According to r2SCAN+SOC, Cd5Se4Te [R3m, #160] has a ΔHf of -0.7 eV per atom.
According to rigid-ion Morse (force field), 2H-CuAlO2 (-1% equibiaxial strain in (11-20)) has a V/N of 10 Å3/atom. As measured, unstrained CuAlO2 (P63/mmc) has a volume of 9.99 Å³/atom (diffraction).
According to PBEsol, SrNiAuAg [R3m, #160] (remark: without LO-TO splitting) has an ω_max(Γ) of 212 cm-1.
According to PBEsol, Mg4La2Zn3Hg [Amm2, #38] has a near-Fermi-level density of states (DOS, window half-width ≈ 0.4 eV) of 0.770 states/eV per atom and a max. Γ phonon freq. (computed cell) of 269.4 cm-1.
At the GFN1-xTB (tight binding) level, Ga4As2BiP [I-4, #82] (+0.8% equibiaxial strain in (110)) (remark: without LO-TO splitting) shows an ω_max(Γ) of 255 cm-1.
According to MACE-MPA-0 (machine-learned potential), Ag3PdNi [P2/m, #10] (at a pressure of 8 GPa) has a frequency of the lowest Γ-point optical mode (negative values denote imaginary frequencies) of 16.88 cm-1.
According to Stillinger-Weber (force field), CdZn3Se3Te [Cm, #8] has a V/N of 25 Å3/atom.
According to PET-MAD-S 1.6 (machine-learned potential), Zr2AgAl [Cmmm, #65] has a V/N of 19 Å3/atom.
At the HISS level, IrNiCu [I4mm, #107] (in the CoNiCu lattice) shows a near-Fermi-level density of states (DOS, window half-width ≈ 0.2 eV) of 0.583 states/eV per atom and an avg. Fermi velocity vF of 4.450 10⁵ m/s.
According to r²SCAN, Mg2SnGeP4 [I-4, #82] has a mass per unit volume of 3.221 g cm⁻³, a mean nearest-neighbour distance of 2.409 Å, a lattice constant a of 5.819 Å, a cell length c of 11.08 Å, an average distance from Ge to its 4 nearest neighbors of 2.334 Å and an average distance from Sn to its 4 nearest neighbors of 2.515 Å.
At the PBEsol level, MgInZr8Ag2 [I4/mmm, #139] (remark: doubtful: it relaxed to a cell whose proportions differ from the given one's by over 8%) shows a near-Fermi-level density of states (DOS, window half-width ≈ 0.4 eV) of 0.919 states/eV per atom, a shear modulus (VRH average) of 27.65 GPa, an E_Hill of 75.15 GPa, a stiffness matrix element C11 of 104.0 GPa, a stiffness matrix element C12 of 74.10 GPa and a stiffness matrix element C13 of 85.71 GPa.
At the HSE06 level, B1 InN (-0.5% axial strain in the [111] direction) shows a V/N of 12 Å3/atom. Experimentally, unstrained InN (P63mc) has a volume of 15.39 Å³/atom (diffraction).
According to r²SCAN, Nb2Co3Al [Cmmm] has a mass per unit volume of 8.208 g cm⁻³, a mean nearest-neighbour distance of 2.478 Å, a lattice constant a of 4.250 Å, a lattice constant b of 13.30 Å, a cell length c of 2.789 Å and a mean distance d_avg of the 8 nearest atoms from the Nb site of 2.640 Å.
According to PBEsol, Be3CdS2Se2 [R3m, #160] (remark: doubtful) has an ε(0) of 9.
According to r²SCAN, AlB2-type YSi2 (+0.8% axial strain in the [0001] direction) (remark: without LO-TO splitting) has an ω_max(Γ) of 407 cm-1.
According to BEEF-vdW, W2Ge [P-3m1, #164] has a near-Fermi-level density of states (DOS, window half-width ≈ 0.2 eV) of 0.561 states/eV per atom, an avg. Fermi velocity vF of 5.627 10⁵ m/s, an orientationally averaged unscreened plasma frequency of 6.078 eV, a Drude ħω_p (ab-plane component) of 5.115 eV, a free-carrier plasma energy in the c direction of 7.647 eV and a directionally averaged resistivity–mean free path product of 9.571 10⁻¹⁶ Ω m².
According to r²SCAN, Hf3SnC [Pm-3m, #221] has a V/N of 18 Å3/atom.
According to optB88-vdW, ScRhPt2 [P4/mmm, #123] has a ΔHf of -1.0 eV per atom.
According to PBEsol, L12 TiAl3 (+0.5% equibiaxial strain in (001)) has a near-Fermi-level density of states (DOS, window half-width ≈ 0.2 eV) of 0.596 states/eV per atom, an avg. Fermi velocity vF of 5.170 10⁵ m/s, a strain-induced change in total energy of 0.546 meV/atom and an average in-plane normal stress (+ tensile, − compressive) of 1.101 GPa.
According to PBEsol, Pb3HgSnS5 [R3m, #160] (remark: doubtful: the gap is so narrow that the bands may be inverted) has an electron band mass of 0.15 m₀.
At the PET-MAD-S 1.6 (machine-learned potential) level, V2AlC MAX phase [P63/mmc] (+3% uniaxial strain along [1-100]) (remark: without LO-TO splitting) shows an ω_max(Γ) of 697 cm-1.
According to HSE06, Cd2AgAlTe4 [I-42m, #121] has a theoretical Eg^dir of 1.763 eV.
At the HSE12 level, Na2YBiO4 [P2/m] shows a theoretical band gap Eg of 3.4 eV.
At the HSE06 level, YSc5AlN7 [R3m, #160] shows a V/N of 11 Å3/atom.